Hf2AsTe (R3m) | DFT (r2SCAN) | formation energy per atom -0.84 eV atom⁻¹
Ni10Si3O16 (R-3m) | r²SCAN+U (remark: the magnetic order is undecided) | largest local moment 1.72 μB | magnetic polarization J 0.34 T | energy advantage of parallel spin alignment over the best alternative arrangement -59 meV per magnetic atom
beta-Fe₂O₅P (I4₁/amd, tetragonal) | DFT (r2SCAN) | formation energy per atom -2.00 eV atom⁻¹
Mn2Rh3As (P-3m1) | DFT (r2SCAN) | net spin moment 1.67 μB/atom
Sr2CaNpN4 (Fmm2) | DFT (r2SCAN) | largest local moment 1.05 μB | magnetic polarization J 0.00 T | energy advantage of parallel spin alignment over the best alternative arrangement -22 meV per magnetic atom
UNi2Si2 (I4/mmm) | DFT (r2SCAN) | largest local moment 2.13 μB | magnetic polarization J 0.00 T | magnitude of the spin polarisation P at the Fermi energy 0.0 % | energy advantage of parallel spin alignment over the best alternative arrangement -102 meV per magnetic atom
Ir₃Ni₂Hf₃B₂ (Pbam, orthorhombic) | DFT (r2SCAN) | calculated VBM–CBM gap 0.00 eV
MoFeGa4 (F222) | DFT (r2SCAN) | net spin moment 0.33 μB/atom
ZrPSe (P4/nmm, tetragonal) | DFT (r2SCAN) | elastic shear modulus 28 GPa | elastic modulus (E) 68 GPa
FeRb₂O₃ (Cmcm, orthorhombic) | r²SCAN+U | net spin moment 0.00 μB/atom
tetragonal scheelite VBiO₄ | DFT (PBE) | average volume per atom 13.1 Å3/atom; vs lab value: VBiO4 (Pbcn): volume 13.44 Å³/atom (diffraction)
BeNa₂B₂O₅ (C2/c, monoclinic) | r²SCAN+rVV10 | net spin moment 0.00 μB/atom
Bi₂Ca₂Ra (P3̄m1, trigonal) | HSE06 with spin-orbit coupling | calculated VBM–CBM gap 1.12 eV
HSi2O3Cl (P1) | optB86b-vdW | net spin moment 0.00 μB/atom
KBS₂O₈ (P1, triclinic) | DFT (r2SCAN) | formation energy per atom -1.75 eV atom⁻¹
MnO(OH) (Pmn21) | r²SCAN+U+rVV10 | largest local moment 3.31 μB | magnetic polarization J 0.00 T | energy advantage of parallel spin alignment over the best alternative arrangement -33 meV per magnetic atom
KLaVO4 (P4/nmm) | DFT (r2SCAN) | calculated VBM–CBM gap 0.80 eV
FeNaS₂ (Cmce, orthorhombic) | DFT (r2SCAN) | average volume per atom 22.6 Å3/atom; vs lab value: FeNaS2 (I222): volume 22.84 Å³/atom (diffraction)
Li9Rh4Cd2In5 (Pmm2) | r²SCAN+rVV10 | formation energy per atom -0.30 eV atom⁻¹
Li5GeAs3 (Imm2) | hybrid DFT (HSE06) | calculated Eg^dir 0.36 eV
CuCsBr₃ (Pm3̄m, cubic) | DFT (r2SCAN) | elastic shear modulus 17 GPa | elastic modulus (E) 44 GPa
Ga₁₂NiY₄ (Im3̄m, cubic) | DFT (PBE) | net spin moment 0.00 μB/atom
MoCsI₄ (C2/m, monoclinic) | r²SCAN+rVV10 | ρ 4.77 g/cm3 | cohesive energy Ec 2.90 eV atom⁻¹
FeTcCeB₆ (Imm2, orthorhombic) | DFT (r2SCAN) | bulk modulus B0 254 GPa
Pb2AlBr7 (P1) | r²SCAN+rVV10 | ρ 4.66 g/cm3 | cohesive energy Ec 3.10 eV atom⁻¹
Co₁₆W₆Si₇ (Fm3̄m, cubic) | DFT (r2SCAN) | ρ 11.26 g/cm3 | cohesive energy Ec 5.59 eV atom⁻¹ | electronic DOS g(EF) 0.768 per eV per atom
MgAuGa (P-62m) | DFT (r2SCAN) | ρ 9.11 g/cm3 | formation energy ΔEcp relative to the most competing phases -41 meV/atom | cohesive energy Ec 3.10 eV atom⁻¹ | electronic DOS g(EF) 0.27 per eV per atom
orthorhombic AlAgO₂ | r²SCANh | net spin moment 0.00 μB/atom
Zr2O3 (P42/nmc) | DFT (PBE) | average volume per atom 11.4 Å3/atom
MnBaSb₂ (P4/nmm, tetragonal) | DFT (PBE) | formation energy per atom -0.54 eV atom⁻¹
VLi₂O₃ (C2/m, monoclinic) | DFT (r2SCAN) | ρ 3.68 g/cm3 | formation energy ΔEcp relative to the most competing phases 45 meV/atom | cohesive energy Ec 5.24 eV atom⁻¹
EuAuIn2 (Cmcm) | DFT (PBE) | formation energy per atom -0.56 eV atom⁻¹